Computed values

NiCoSi4 (P4/mmm, #123), Zn substituting for Co, 1-in-4 replacement by DFT (PBEsol) → a 3.817 Å, lattice constant c 5.402 Å, mean distance between the dopant and its 8 nearest neighbours 2.446 Å, lattice volume change on a per-atom basis 3.700 %
PdIrGe (P4/nmm, #129) by r2SCAN meta-GGA → a 3.888 Å, lattice constant c 6.262 Å
Al2Ga2ZnPt (R3m, #160) by DFT (PBEsol) → a 4.180 Å, lattice constant c 20.56 Å
GaTh2 (I4/mcm, #140) by r2SCAN meta-GGA → a 7.539 Å, lattice constant c 5.852 Å [observed: a = 7.481, c = 5.95 Å (diffraction)]
TiZrSe2Te2 (Pm, #6) by PBE+D3(BJ) → a 6.249 Å, b-axis lattice constant 3.691 Å, lattice constant c 6.381 Å
TlBiTe2, (11-20) film, about 11 Å thick by DFT (PBEsol) → a 7.795 Å, b-axis lattice constant 8.122 Å, mean nearest-neighbour distance 3.098 Å, thickness between the outermost atoms 8.984 Å
ordered KBr0.5Cl0.5 (P4/mmm, #123) by r2SCAN meta-GGA → a 5.482 Å, lattice constant c 3.883 Å
Cd2Mg2STe3 (Pmm2, #25), Ga substituting for Cd (next to 4 Te), 1-in-8 replacement by r2SCAN meta-GGA → a 4.496 Å, b-axis lattice constant 8.976 Å, lattice constant c 6.239 Å, mean distance between the dopant and its 4 nearest neighbours 2.753 Å, lattice volume change on a per-atom basis -0.117 %